First-principles data

Calculations on trigonal GaAl$_2$B$_5$N$_8$ (space group P3m1, no. 156) with r2SCAN+D3(BJ) yield a formation energy from the elements of -0.45 eV per atom.
Calculations on LaZrNbO6 (space group P-31c) with MS2 (remark: doubtful: it includes the strain energy of another functional's geometry) yield a formation energy from the elements of -3.27 eV per atom.
With BLYP, we obtain for Pb3SSeTe (space group Imm2) a formation energy from the elements of -0.62 eV per atom.
With PBEsol, we obtain for tetragonal V$_2$Sn (space group I4/mmm, no. 139) a D(E) averaged from about 0.2 eV below to about 0.2 eV above E$_F$ of 0.674 states/eV per atom and a ⟨v$_F$⟩ of 3.270 10⁵ m/s.
Calculations on orthorhombic Ti$_4$Ru$_3$Cu (space group Fmmm, no. 69) with r²SCAN yield an atomic volume of 14.4 A^3/atom.
With HSEsol, we obtain for double perovskite Ba2MnWO6 (space group Fm-3m) (remark: not the ground state) a largest single-site spin moment (m$_{max}$) of 4.551 Bohr magnetons. Experimentally, it has an ordered moment of 4.5 μB (cubic double perovskite, for Mn, 2 K, neutron powder diffraction).
With TM, we obtain for rhombohedral zinc germanium nitride (space group R$\bar{3}$m, no. 166) an atomic volume of 13.2 A^3/atom. Experimentally, ZnGeN2 (Pna21) has a volume of 11.40 Å³/atom (diffraction).
With HSE06+D3, we obtain for Li4H16PN3C4O12 (space group P1) a theoretical band gap of 7.10 eV.
With BEEF-vdW, we obtain for tetragonal Fe$_7$Si (space group I4/mmm, no. 139) a magnetization M of 1.93 Bohr magnetons per atom.
Calculations on hexagonal Mn$_2$Sn (space group P$\bar{6}$2m, no. 189) with SCAN+rVV10 (remark: doubtful: it includes the strain energy of another functional's geometry) yield a formation energy from the elements of 0.12 eV per atom.
Calculations on orthorhombic Ni$_3$Au$_2$Ga (space group Cmmm, no. 65) with HLE17 yield a D(E) averaged from about 0.2 eV below to about 0.2 eV above E$_F$ of 0.352 states/eV per atom.
With r²SCAN, we obtain for trigonal TaNb$_2$SiC$_4$ (space group P3m1, no. 156) (P3m1 order with 40% unlike pairs) a lattice constant a of 3.296 Å, a c lattice constant of 11.23 Å, a theoretical density of 6.959 g/cm³ and a ⟨d$_{NN}$⟩ of 2.014 Å.
With WC, we obtain for wolframite-type iron tungstate an atomic volume of 10.8 A^3/atom. In the lab, it shows a volume of 11.13 Å³/atom (diffraction).
With r²SCAN, we obtain for Ta3Ru3Cu4 (space group P3m1) a theoretical band gap of 0.00 eV.
Calculations on tetragonal UAsTe (space group P4/nmm, no. 129) (+4.5% biaxial strain in the (001) plane, other dimensions held) with MS0 yield a D(E) averaged from about 0.2 eV below to about 0.2 eV above E$_F$ of 1.018 states/eV per atom, a spin polarization near the Fermi level of 83.31 %, a largest single-site spin moment (m$_{max}$) of 2.427 Bohr magnetons, a strain energy per atom of 44.79 meV atom⁻¹ and a mean biaxial stress (tension positive) of 6.040 GPa. Experiment gives unstrained UAsTe (UGeTe type, I4/mmm) an ordered moment of 1.6 μB (for U).
With r²SCAN, we obtain for tetragonal ZrIr$_6$Al (space group P4/mmm, no. 123) (-2% uniaxial strain along [001]) an atomic volume of 14.7 A^3/atom.